Computed values

Li2SrB14 [P4/mbm] | r2SCAN | cell volume per atom: 9.1 Å^3/atom
Ta4PtZn2 [I4/mmm] | r2SCAN | net magnetic moment μ: 0.00 μB per atom
TaMnAl [Cmcm] | r2SCAN | mean formation energy of a set of vacancies: 2.58 eV
Sr3Ca3Pb8S14 [Pm] | HSE06 | calculated Eg: 2.42 eV
Sb5AsTe3 [P3m1] | r2SCAN+rVV10 | mass per unit volume: 6.43 g/cm3 | E_hull (compound itself excluded from the hull): 20 meV atom⁻¹ | E_coh: 2.78 eV/atom | DOS at EF: 0.05 per eV per atom
Sc2HfO5 [P-1], (211) surface, against: GaAs | band alignment (HSE06, as a correction to r2SCAN) (remark: about 0.3 eV more on a face of like energy) | barrier height for electron injection from GaAs (HSE06): 2.19 eV
Ba4Ta2S9 [P2/c] | r2SCAN | cell volume per atom: 27.9 Å^3/atom
Pd7Se2 [P21/c], (012) surface | RPBE | *OH adsorption energy ΔE from RPBE: 0.81 eV
LaAlTeO6 [P-31c] | r2SCAN+rVV10 | B0: 154 GPa
Sc2HfGe4Se9 [P-1] | r2SCAN+rVV10 | formation energy: -0.96 eV/atom
tetragonal thallium indium ditelluride [I4/mcm] | r2SCAN+rVV10 | B0: 27 GPa [experiment: bulk modulus = 19.4 GPa (tetragonal TlSe-type (B37), powder, high-pressure synchrotron XRD)]
Zn2SnGeAs4 [I-4], H at an interstitial site | r2SCAN, against HSE06's band edges | donor transition level below the conduction band minimum: 0.09 eV | deepest defect energy level (above the VBM or below the CBM, whichever is closer): 0.09 eV | acceptor ionization energy: 0.78 eV | E_f(H_i⁺, EF = E_VBM): 1.18 eV
BaTbCuTeS2 [Pnma] | r2SCAN | B0: 54 GPa
MgPt3 [Pm-3m] | r2SCAN | shear modulus of elasticity: 86 GPa | E: 226 GPa
K6Ba6In5AlP12 [P2/c] | HSE06 | calculated Eg: 1.99 eV
Na2Li2Ru7Ga2Al6 [Cmcm] | r2SCAN+rVV10 | mass per unit volume: 5.74 g/cm3 | E_hull (compound itself excluded from the hull): 24 meV atom⁻¹ | E_coh: 4.76 eV/atom | DOS at EF: 0.64 per eV per atom
Zr4NiGe [I422] | PBEsol | B0: 125 GPa
LiSrCu7Mn3Ge4Se16 [P1] | r2SCAN (remark: the magnetic order is undecided) | net magnetic moment μ: 0.00 μB per atom
Y6RhSe5 [C2/m] | r2SCAN | formation energy: -1.85 eV/atom
GeRuIrTe3 [Pca21], (001) surface, slab: large | RPBE | *OH adsorption energy ΔE from RPBE: 0.44 eV | *OOH adsorption energy ΔE from RPBE: 3.70 eV | E_ads(OH) − E_ads(OOH) (RPBE): -3.25 eV
LiLa2FeO6 [R-3] | HSE06+D3 | calculated lowest direct bandgap: 2.83 eV | mass per unit volume: 6.73 g/cm3 | E_hull (compound itself excluded from the hull): -23 meV atom⁻¹
Ca2HfGeO6 [P21/c] | r2SCAN | shear modulus of elasticity: 107 GPa | E: 269 GPa
Sr2MgTeO6 [R-3] | r2SCAN | mass per unit volume: 5.65 g/cm3 | E_hull (compound itself excluded from the hull): -64 meV atom⁻¹ | E_coh: 5.01 eV/atom
BeAl2SiP4 [Pc], carriers: holes | full matrix elements in PBEsol, on HSE06's bands | hole mobility μh (full matrix elements): 200 cm² V⁻¹ s⁻¹
Zr3BeSi3 [Cmcm] | r2SCAN | B0: 145 GPa
calcite-type strontium carbonate [R-3c] | HSE06 | net magnetic moment μ: 0.00 μB per atom
LuThMn18Co20 [I4/m] | r2SCAN | net magnetic moment μ: 1.98 μB per atom
Zn2SnS4 [I-4] | r2SCAN | B0: 44 GPa
Zn2SnSiN4 (010) surface [Pmn2_1] | r2SCAN+rVV10 | surface energy γ: 1.43 J/m²
CoPt2Al6 [Immm] | r2SCAN | formation energy: -0.71 eV/atom
Cs2SnSe2S [C2/m] | r2SCAN+rVV10 | B0: 16 GPa
ScHfCuAl3 [R-3m] | r2SCAN (remark: the magnetic order is undecided) | maximum on-site magnetic moment: 0.28 μB | spontaneous magnetization: 0.10 T | absolute spin polarisation at the Fermi level: 18 % | E(lowest non-FM order) − E(FM): 1 meV per magnetic atom